1. Hf$_2$TiVO$_8$ in Cmm2: PBE maximum atom-resolved spin moment 0.754 Bohr magnetons
2. cubic diamond (C), (1 1 0) facet, 6.3 Å film, hydrogen-capped: HSE06 calculated band gap 3.01 eV [experiment: bulk C (diamond, Fd-3m): band gap 5.48 eV (0 K)]
3. MoRe$_3$S$_4$Te$_4$ in R3m, neutral antisite molybdenum on the tellurium sublattice (next to 3 Re), 24-atom cell: PBE mean radial displacement of the defect's first coordination shell (positive outward) -0.035 Å, displacement d$_{max}$ of the most displaced host atom 0.068 Å
4. In in P63/mmc, (10-10) surface, 8.7 Å film: PBE (remark: doubtful: it includes the strain energy of another functional's geometry) specific surface energy 0.26 J/m2 [experiment: In (I4/mmm): mean surface energy 0.63 J/m² (generally measured just below the melting point)]
5. 2H-TaS$_2$, neutral tantalum vacancy, 24-atom cell, Ta-rich: rev-vdW-DF2 ΔE$_f$ 5.50 eV
6. InTe in P63/mmc, sheet, 1 layer: HSE06@PBE calculated band gap 2.21 eV [experiment: InTe (P63/mmc): band gap 1.8 eV (film, 2 layers, scanning tunnelling spectroscopy)]
7. InGaAl2N4 in Cm, C substituting for N (site 1 of 8), 1 in 16: PBEsol0 calculated largest spacing between adjacent energy levels near the Fermi level 1.567 eV, calculated HOMO-LUMO energy gap ΔE$_{HL}$ 0.000 eV, net spin magnetization integrated over the cell 1 Bohr magnetons, maximum atom-resolved spin moment 0.273 Bohr magnetons
8. GaAl$_4$As$_3$Sb$_2$ in R3m: r2SCAN calculated direct band gap 0.428 eV
9. NbMoPt$_4$Si$_6$ in Pm: PBEsol a-axis lattice constant 5.474 Å, lattice parameter b 3.527 Å, unit cell dimension c 9.194 Å
10. beta-Si$_3$N$_4$: MS2 calculated largest spacing between adjacent energy levels near the Fermi level 4.808 eV, calculated HOMO-LUMO energy gap ΔE$_{HL}$ 4.808 eV [experiment: Si3N4 (amorphous): band gap 5.0 eV (298 K)]
11. InGaZnO$_4$ in Imma, neutral antisite indium on the gallium sublattice, 28-atom cell, from the pure elements: r2SCAN ΔE$_f$ 0.88 eV
12. ordered SnTe$_{0.5}$S$_{0.5}$ in P4/mmm: PET-OMat-S (machine-learned potential) ΔH$_{mix}$ relative to SnTe (Fm-3m) and SnS (Fm-3m) 85.17 meV/atom
13. polar orthorhombic ZrO$_2$: RPBE (remark: doubtful: it includes the strain energy of another functional's geometry) formation enthalpy -3.23 eV per atom [experiment: ZrO2 (phase not stated): formation enthalpy -1100.6 kJ/mol (298 K)]
14. A-type Sc$_2$O$_3$, (0001) facet, 22.2 Å film: LDA (remark: doubtful: it includes the strain energy of another functional's geometry) specific surface energy 0.94 J/m2
15. NbO$_2$, neutral oxygen vacancy in a sheet, under +1% of biaxial strain in its plane, 36-atom cell: PBE (remark: doubtful) electron work function 6.33 eV
16. Mg2ZnPd in Fm-3m, (110) surface, 6.9 Å film: rev-vdW-DF2 (remark: doubtful: it includes the strain energy of another functional's geometry) specific surface energy 1.01 J/m2
17. Ti4ZnSnN2 in P-6m2, neutral Ti interstitial, 32-atom cell: rev-vdW-DF2 density of states within about 0.4 eV of the Fermi energy 0.587 states/eV per atom
18. ordered KCl$_{0.6}$Br$_{0.4}$ in R-3m: PBEsol formation enthalpy -1.94 eV per atom
19. NiAuSn$_2$ in P-3m1, (11-20) facet, 10.4 Å film: rSCAN electron work function 4.68 eV
20. PdNiSi$_2$ in Pmn2$_1$, (1 0 0) facet, 6.8 Å film: PET-OMat-S (machine-learned potential) specific surface energy 1.36 J/m2
21. Na$_3$LiAgCl$_3$Br$_2$ in Imm2, (1 0 0) facet, 7.9 Å film: r2SCAN+rVV10 specific surface energy 0.42 J/m2
22. CuAl$_3$ in Pm-3m: PBEsol density of states within about 0.2 eV of the Fermi energy 0.351 states/eV per atom, mean Fermi velocity ⟨v$_F$⟩ 12.80 10⁵ m/s
23. WC-type NbN, neutral boron at an interstitial site, 36-atom cell: PBE density of states within about 0.4 eV of the Fermi energy 0.202 states/eV per atom
24. ordered PbTe$_{0.25}$S$_{0.75}$ in Pm-3m: PBEsol D$_{calc}$ 7.820 g/cm3, avg. NN distance r$_{NN}$ 3.034 Å, a-axis lattice constant 6.069 Å, mean bond length at the S site for 6-fold coordination 3.034 Å, mean bond length at the Te site for 6-fold coordination 3.034 Å